- InAl3As3Sb [Ima2]: PBE+D3(BJ) calculated E_gap 0.6 eV
- beta-Si3N4 [P63/m], starting from the P63/m structure: PBE+D3 calculated E_gap 4.2 eV; vs lab value: Si3N4 (amorphous): band gap 5.0 eV (approximate value)
- InGa3N4 [P3m1]: HSEsol calculated E_gap 1.6 eV; vs lab value: In0.25Ga0.75N (alloy, wurtzite, P63mc): band gap 2.71 eV (film, spectroscopic ellipsometry)
- orthorhombic PtIrGe2 [Pmc21]: DFT (LDA) calculated E_gap 0.0 eV
- rhombohedral MgGeN2 [R3m], external pressure of 10 GPa: GW (G₀W₀@PBE) calculated E_gap 1.7 eV; vs lab value: MgGeN2 (Pna21): band gap 4.28 eV (film, optical transmittance)
- TiWO5 [Pm], on the lattice of HfWO5: DFT-PBE calculated E_gap 1.1 eV
- orthorhombic ordered SnZr0.5Ti0.5O3 [Pmm2], +3% [001] uniaxial strain, lateral dimensions fixed: HSE03 (remark: doubtful: the step to a band edge, which was taken from another method's bands, may not hold here) calculated E_gap 2.7 eV
- sillimanite (Al2SiO5) [Pnma]: DFT (LDA) calculated E_gap 5.1 eV; vs lab value: band gap 9.1 eV (single crystal, XPS valence edge plus core-level electron energy loss onset)